First-principles data

With r2SCAN meta-GGA, we obtain for HfTiPdCu (P4mm, No. 99) a lattice constant a of 3.233 Å, a lattice constant c of 6.159 Å, a density of 10.22 g/cm³, a mean distance to the nearest neighbour of 2.694 Å and a shortest distance between two atoms of 2.680 Å.
With GGA-PBEsol, we obtain for a (11-20) surface slab of HfTe (thickness ≈ 7 Å) a lattice constant a of 3.847 Å, a lattice constant b of 6.391 Å, a mean distance to the nearest neighbour of 2.820 Å and a height between the outermost atoms of 6.240 Å.
With r2SCAN meta-GGA, we obtain for substitutional Al on the Hg site in Cd$_2$HgZnTe$_4$ (P-42m, No. 111) (1-in-4 replacement) a lattice constant a of 6.454 Å, a lattice constant c of 6.444 Å, a mean distance from the doped site to its 4 nearest neighbours of 2.672 Å and a change in volume per atom of 0.100 %.
With r2SCAN meta-GGA, we obtain for ZnGa$_2$S$_2$Te$_2$ (P1, No. 1) a lattice constant a of 5.577 Å, a lattice constant b of 5.772 Å and a lattice constant c of 6.772 Å.
Calculations on substitutional Ge on the Sb site (5-fold site) in CuTi$_2$Sb$_3$ (P-4m2, No. 115) (1-in-12 replacement) with r2SCAN meta-GGA yield a lattice constant a of 3.770 Å, a lattice constant c of 8.266 Å and a change in volume per atom of -0.860 %.
Calculations on V substituting for Ta (8-fold site) in Ta2NbW4 (Cm) (1 in 8) with r2SCAN meta-GGA yield a lattice constant a of 4.557 Å, a lattice constant b of 3.194 Å, a lattice constant c of 16.07 Å, a mean distance from the doped site to its 8 nearest neighbours of 2.759 Å and a change in volume per atom of -0.881 %.
With r2SCAN meta-GGA, we obtain for Co substituting for Ni (site 1 of 2) in RhNi3Al4 (P4/mmm) (1 in 12) a lattice constant a of 5.784 Å, a lattice constant c of 2.902 Å, a mean distance from the doped site to its 8 nearest neighbours of 2.461 Å and a change in volume per atom of -0.219 %.
With r2SCAN meta-GGA, we obtain for WP$_2$ (C2/m, No. 12) a lattice constant a of 8.482 Å, a lattice constant b of 3.190 Å, a lattice constant c of 7.475 Å and a β of the conventional cell of 119.3 °. As measured, it has a = 8.49, b = 3.162, c = 7.456 Å (alpha, monoclinic OsGe2-type, single crystal, single-crystal X-ray diffraction, on the paper's own axes).
Calculations on Mn_Mo in Mo3RbS3 (P6_3/m) (8.33% Mn) with r2SCAN meta-GGA yield a lattice constant a of 9.056 Å, a lattice constant c of 4.423 Å, a mean distance from the doped site to its 10 nearest neighbours of 2.587 Å and a change in volume per atom of -0.446 %.
Calculations on Al$_6$P$_3$As$_2$Sb (Cm, No. 8) with HSE06 hybrid DFT yield a lattice constant a of 13.28 Å, a lattice constant b of 4.000 Å and a lattice constant c of 11.31 Å.
With r2SCAN meta-GGA, we obtain for substitutional Cd on the Mo site in MoN (P3m1, No. 156) (1-in-18 replacement) a lattice constant a of 2.874 Å, a lattice constant c of 2.859 Å, a mean distance from the doped site to its 6 nearest neighbours of 2.328 Å and a change in volume per atom of 1.512 %.
With GGA-PBEsol, we obtain for ErH2O2Cl (P21/m) a lattice constant a of 6.162 Å, a lattice constant b of 3.559 Å and a lattice constant c of 6.479 Å.
With r2SCAN meta-GGA, we obtain for substitutional Pd on the Rh site in Mg$_2$RhSn (P6$_3$/mmc, No. 194) (1-in-8 replacement) a lattice constant a of 4.536 Å, a lattice constant c of 8.645 Å, a mean distance from the doped site to its 11 nearest neighbours of 2.898 Å and a change in volume per atom of 0.293 %.
Calculations on YCuSTe (P21/c) with HSE06 hybrid DFT yield a lattice constant a of 6.330 Å, a lattice constant b of 7.408 Å, a lattice constant c of 7.395 Å, a density of 5.989 g/cm³, a mean distance to the nearest neighbour of 2.491 Å and a β of the conventional cell of 93.43 °.
With GGA-PBEsol, we obtain for PrO (Fm-3m, No. 225) a lattice constant a of 4.911 Å. Experiment gives it a = 5.031 Å (powder).
Calculations on Ag substituting for Pd (4-fold site) in Ba2YPd3Sb4 (C222) (1 in 9) with r2SCAN meta-GGA yield a lattice constant a of 6.759 Å, a lattice constant b of 6.749 Å, a lattice constant c of 11.81 Å, a mean distance from the doped site to its 4 nearest neighbours of 3.016 Å and a change in volume per atom of 0.983 %.
Calculations on Se substituting for Nb in fergusonite LaNbO4 (C2/c) (1 in 4) with HSE06 hybrid DFT yield a lattice constant a of 7.394 Å, a lattice constant b of 11.63 Å, a lattice constant c of 5.227 Å, a mean distance from the doped site to its 4 nearest neighbours of 1.770 Å and a change in volume per atom of 0.442 %.
With r2SCAN meta-GGA, we obtain for Mg2CdHgSe4 (I-42m) a lattice constant a of 6.072 Å and a lattice constant c of 12.01 Å.
Calculations on Cs$_4$NiAs$_2$ (R-3m, No. 166) with r2SCAN meta-GGA yield a lattice constant a of 6.171 Å and a lattice constant c of 28.27 Å.
Calculations on substitutional Sn on the Sb site in InAlPSb (Pmc2$_1$, No. 26) (1-in-8 replacement) with r2SCAN meta-GGA yield a lattice constant a of 4.121 Å, a lattice constant b of 7.439 Å, a lattice constant c of 7.068 Å and a change in volume per atom of -0.156 %.
With r2SCAN meta-GGA, we obtain for substitutional Fe on the Mn site in cubic CsMnCl$_3$ (1-in-8 replacement) a lattice constant a of 5.086 Å, a mean distance from the doped site to its 6 nearest neighbours of 2.508 Å and a change in volume per atom of -0.643 %.
Calculations on substitutional Bi on the Nb site in Heusler NbRu$_2$Al (25% Bi-doped) with r2SCAN meta-GGA yield a lattice constant a of 6.191 Å, a mean distance from the doped site to its 8 nearest neighbours of 2.704 Å and a change in volume per atom of 1.788 %.
Calculations on substitutional N on the O site (site 3 of 3) in LaLuSc$_2$O$_6$ (Imm2, No. 44) (1-in-18 replacement) with r2SCAN meta-GGA yield a lattice constant a of 5.649 Å, a lattice constant b of 8.146 Å, a lattice constant c of 5.581 Å, a mean distance from the doped site to its 3 nearest neighbours of 2.207 Å and a change in volume per atom of 0.495 %.
With r2SCAN+rVV10, we obtain for VS2 (P63mc) a lattice constant a of 3.179 Å and a lattice constant c of 11.83 Å.
Calculations on substitutional Cu on the Cd site in Cd$_2$OSe (I-42d, No. 122) (1-in-16 replacement) with r2SCAN meta-GGA yield a lattice constant a of 5.608 Å, a lattice constant c of 10.74 Å, a mean distance from the doped site to its 2 nearest neighbours of 2.033 Å and a change in volume per atom of -2.055 %.
With r2SCAN meta-GGA, we obtain for substitutional S on the C site in Sc$_3$CP (Cmcm, No. 63) (1-in-6 replacement) a lattice constant a of 3.560 Å, a lattice constant b of 11.13 Å, a lattice constant c of 8.587 Å, a mean distance from the doped site to its 6 nearest neighbours of 2.486 Å and a change in volume per atom of 2.231 %.
With r2SCAN meta-GGA, we obtain for substitutional Cu on the Mg site (site 1 of 2) in Mg$_3$Pt$_{12}$Ge (P4/mmm, No. 123) (1-in-6 replacement) a lattice constant a of 3.925 Å, a lattice constant c of 15.65 Å, a mean distance from the doped site to its 12 nearest neighbours of 2.745 Å and a change in volume per atom of -0.550 %.
With GGA-PBEsol, we obtain for a (11-20) film of RbScS2 (about 10 Å thick) a lattice constant a of 6.590 Å, a lattice constant b of 7.800 Å, a mean distance to the nearest neighbour of 2.680 Å and a height between the outermost atoms of 8.628 Å.
Calculations on Pb substituting for Al in Ca2Cu4Zn3Al (P-4m2) (1 in 4) with r2SCAN meta-GGA yield a lattice constant a of 4.164 Å, a lattice constant c of 10.21 Å, a mean distance from the doped site to its 8 nearest neighbours of 2.829 Å and a change in volume per atom of 1.924 %.
With r2SCAN meta-GGA, we obtain for substitutional Cu on the Zn site (site 1 of 2) in CdZn$_2$Se$_3$ (P3m1, No. 156) (1-in-8 replacement) a lattice constant a of 4.095 Å, a lattice constant c of 10.12 Å, a mean distance from the doped site to its 4 nearest neighbours of 2.433 Å and a change in volume per atom of -0.993 %.
With r2SCAN meta-GGA, we obtain for substitutional vanadium on the Al site (next to 1 N) in Al$_6$C$_3$N$_2$ (R-3m, No. 166) (1-in-24 replacement) a lattice constant a of 3.261 Å, a lattice constant c of 40.21 Å, a mean distance from the doped site to its nearest neighbour of 1.861 Å and a change in volume per atom of 0.183 %.
Calculations on substitutional Al on the Li site (site 1 of 3) in Li$_7$TaO$_6$ (R3, No. 146) (1-in-14 replacement) with r2SCAN meta-GGA yield a lattice constant a of 5.497 Å, a lattice constant c of 14.55 Å, a mean distance from the doped site to its 3 nearest neighbours of 1.941 Å and a change in volume per atom of -0.644 %.